- In₄Ga₂P₃As₃ (space group P3m1), at 3 GPa: PBEsol (remark: without LO-TO splitting) highest-frequency Γ mode without LO–TO splitting 375 cm⁻¹
- SrH₂PbO₂BrCl (space group Cm): PBEsol (remark: without LO-TO splitting) highest-frequency Γ mode without LO–TO splitting 3615 cm⁻¹
- BaPbSe2 (space group P63/mmc), on the lattice of BaCaSe2: HSE12+SOC (remark: without LO-TO splitting) highest-frequency Γ mode without LO–TO splitting 182 cm⁻¹
- Ca2BiI (space group R-3m): PET-OMAD-S (machine-learned potential) (remark: without LO-TO splitting) highest-frequency Γ mode without LO–TO splitting 186 cm⁻¹
- Ba₂PdH₄ (space group I4/mmm): PET-MAD-S 1.6 (machine-learned potential) (remark: without LO-TO splitting) highest-frequency Γ mode without LO–TO splitting 1651 cm⁻¹
- Mg₂Cd₂HgTe₅ (space group R3m), at 3 GPa: PET-MAD-S 1.6 (machine-learned potential) (remark: without LO-TO splitting) highest-frequency Γ mode without LO–TO splitting 304 cm⁻¹
- sulfurous anhydride (space group Aea2), at 3 GPa: HSE06+D3 (remark: without LO-TO splitting) highest-frequency Γ mode without LO–TO splitting 1343 cm⁻¹; vs experimental value: SO2 (Aea2) at ambient pressure: highest zone-centre phonon 1322 cm⁻¹ (infrared absorption)
- trinickel silicide (space group I4/mmm), on the lattice of Ni3Ge: PBEsol (remark: without LO-TO splitting) highest-frequency Γ mode without LO–TO splitting 291 cm⁻¹
- ZrTaV2Ge2 (space group P4mm): r²SCAN (remark: without LO-TO splitting) highest-frequency Γ mode without LO–TO splitting 332 cm⁻¹
- TaW₅ (space group Cmmm), -1.2% uniaxial strain along [001]: PBEsol (remark: without LO-TO splitting) highest-frequency Γ mode without LO–TO splitting 225 cm⁻¹
- Au₂AgZn (space group C2/m): SevenNet-0 (machine-learned potential) (remark: doubtful: it relaxed to a cell whose proportions differ from the given one's by over 8%; without LO-TO splitting) highest-frequency Γ mode without LO–TO splitting 143 cm⁻¹
- Mo₄W₅ (space group P3̄m1), on the lattice of Ta4W5: r²SCAN (remark: without LO-TO splitting) highest-frequency Γ mode without LO–TO splitting 230 cm⁻¹